Calculated properties

CaRh$_{3}$GaGe [P-6m2, no. 187] | rev-vdW-DF2 | atomic volume: 17.2 A^3/atom
Sr$_{2}$Mg$_{2}$Pd$_{2}$Sn$_{3}$Ge [C2, no. 5] | PET-OMat-S (machine-learned potential) | atomic volume: 24.5 A^3/atom
CaAl3Zn [I4mm] | SevenNet-0 (machine-learned potential) | atomic volume: 20.3 A^3/atom
YCuAs [P-6m2, no. 187] | optB88-vdW | atomic volume: 19.4 A^3/atom
AlB2 [P6/mmm], -1.2% uniaxial strain along [11-20] | SCAN | atomic volume: 8.4 A^3/atom
SnGe3Pb8 [P3m1] | HISS+SOC | atomic volume: 35.3 A^3/atom
spinel nickel orthogermanate, P = 8 GPa | r2SCAN meta-GGA | atomic volume: 9.6 A^3/atom
Nb$_{2}$GaP [R-3m, no. 166] | HSE06 hybrid DFT | atomic volume: 16.9 A^3/atom
GaAl$_{2}$Sb$_{3}$ [I-4m2, no. 119] | DFT (PBEsol) | atomic volume: 29.0 A^3/atom
LaRhNiZn [R3m, no. 160] | PET-OMat-S (machine-learned potential) | atomic volume: 19.5 A^3/atom
Nb$_{4}$Rh$_{4}$Sn$_{3}$Sb [P-43m, no. 215] | r2SCAN meta-GGA | atomic volume: 19.6 A^3/atom
L12 Pt3In [Pm-3m] | r2SCAN+SOC | atomic volume: 16.2 A^3/atom [measured: volume = 15.86 Å³/atom (diffraction)]